1. tetragonal Nb₃Si₂ [P4/mbm], (100) surface, 10.1-Å-thick slab: r²SCAN+SOC computed band gap 0.00 eV
2. tetragonal AgPt₂Zn₂ [P4/mbm], (100) surface, 7.3-Å-thick slab: HSE (remark: doubtful: it includes the strain energy of another functional's geometry) surface energy 1.51 J/m²
3. tetragonal ordered Mg₀.₄Cd₀.₂Zn₀.₄S [I4̄m2]: GGA-PBEsol (remark: without LO-TO splitting) highest zone-center phonon frequency 408 cm⁻¹
4. 1T-titanium disulfide, gold atom occupying a titanium lattice site, sublattice concentration 1/9: DFT-LDA substitution energy 5.41 eV
5. Pd4Te [P-421c], (101) surface, 7.9 Å film: HSE work function 4.51 eV
6. orthorhombic Ti₃V [Cmcm], (110) surface, 10.8-Å-thick slab: GGA-PBEsol surface energy 2.19 J/m²
7. orthorhombic AgInSrZn₂ [Imm2], (100) surface, 6.5-Å-thick slab: HSE computed band gap 0.00 eV
8. tausonite (strontium titanate), gadolinium atom occupying a titanium lattice site, 7.14% Gd-doped: GGA-PBEsol net spin moment of the cell 6.033 μB, largest spin moment on one atom 6.659 μB
9. Pb4CdS5 [I4], (110) surface, 6.5 Å film: r²SCAN+rVV10+SOC electron affinity 3.23 eV
10. tetragonal AsGeRu₂Sr [I4mm], copper atom occupying a ruthenium lattice site, sublattice concentration 1/10: GGA-PBEsol substitution energy 0.57 eV
11. Sr5N2S2 [C2/m], (100) surface, 11.3 Å film: HSE computed smallest direct gap 1.776 eV
12. AsSe2 [C2]: rVV10 mean electron effective mass 0.28 electron masses
13. Heusler GaMnRu₂, lead atom occupying a gallium lattice site, sublattice concentration 1/8: r²SCAN (remark: not the ground state) lattice constant a 6.008 Å, mean distance from the doped site to its 8 nearest neighbours 2.697 Å, change in volume per atom 2.376 %
14. triclinic BBaBiS₄ [P1̄]: r²SCAN+rVV10 computed widest gap near the Fermi level 2.231 eV, computed gap between filled and empty levels 2.231 eV [measured: BBaBiS4 (C2/m): band gap 2.34 eV (experimental value quoted from Geng et al.)]
15. tetragonal ordered Na₀.₅Li₀.₅AlSe₂ [I4̄]: GGA-PBEsol density 3.363 g/cm³, mean distance to the nearest neighbour 2.473 Å, lattice constant a 6.274 Å, lattice constant c 10.03 Å, mean distance from Li to its 4 nearest neighbours 2.636 Å, mean distance from Na to its 4 nearest neighbours 2.810 Å
16. In4Ga2P3Sb3 [P1]: B1WC computed widest gap near the Fermi level 0.732 eV, computed gap between filled and empty levels 0.732 eV
17. rhombohedral Cl₄CuLi₃ [R3m], neutral missing copper atom, 32-atom supercell: r²SCAN+rVV10 net spin moment of the cell 1 μB, largest spin moment on one atom 0.257 μB
18. tetragonal Ga₅YZn [P4/mmm], neutral missing gallium atom (11-fold site), 28-atom supercell: BEEF-vdW density of states within about 0.4 eV of the Fermi level 0.363 states/eV per atom
19. ZnSn2Bi [R3m], (11-20) surface, 6.5 Å film: TASK work function 4.09 eV
20. Mg2Y [I41/amd], Zr substituting for Y, 1 in 8: HSE substitution energy 0.69 eV
21. tetragonal CuSb₂U [P4/nmm], (101) surface, 7.8-Å-thick slab: BEEF-vdW work function 4.58 eV
22. Mg2Zn3S4Se [Imm2], (010) surface, 7.8 Å film: HSE ionization potential 6.67 eV
23. monoclinic InTa₄ [C2/m], (100) surface, 20.3-Å-thick slab: r²SCAN+SOC work function 4.27 eV
24. tetragonal CZTSe [I4̄2m]: HSE (remark: doubtful) computed widest gap near the Fermi level 0.626 eV [measured: Cu2ZnSnSe4 (I-4): band gap 1.05 eV (single crystal, electrolyte electroreflectance)]
25. monoclinic BiLa₃O₃ [C2/m], sulfur atom occupying an oxygen lattice site (site 3 of 3), 16.7% S-doped: GW (G0W0@r²SCAN) computed widest gap near the Fermi level 0.945 eV, computed gap between filled and empty levels 0.945 eV
26. trigonal CoNi₂Pt₂Si₄ [P3m1], (112̄0) surface, 3.9-Å-thick slab: HISS (remark: doubtful: it includes the strain energy of another functional's geometry) surface energy 1.54 J/m²
27. trigonal Ga₂N₂TaTi₃ [P3m1], tin atom occupying a gallium lattice site (next to 6 Ga and 6 Ti), sublattice concentration 1/8: GGA-PBEsol density of states within about 0.4 eV of the Fermi level 0.454 states/eV per atom
28. Mg2Cu3Ge [R-3m], Si substituting for Ge, 1 in 4: r²SCAN substitution energy -0.25 eV
29. cubic CrCs₂I₆In [Fm3̄m]: r²SCAN (remark: not the ground state) computed widest gap near the Fermi level 0.609 eV, computed gap between filled and empty levels 0.609 eV
30. MgBeZn2Te4 [P3m1]: GGA-PBEsol (remark: without LO-TO splitting) highest zone-center phonon frequency 458 cm⁻¹
31. tetragonal AsCr₂ [P4/nmm], (001) surface, 18.7-Å-thick slab: GGA-PBEsol (remark: doubtful) computed band gap 0.00 eV
32. monoclinic SSb₂Se₂ [C2/m]: rMS-RPBEl median energy of the optical transitions 2.313 eV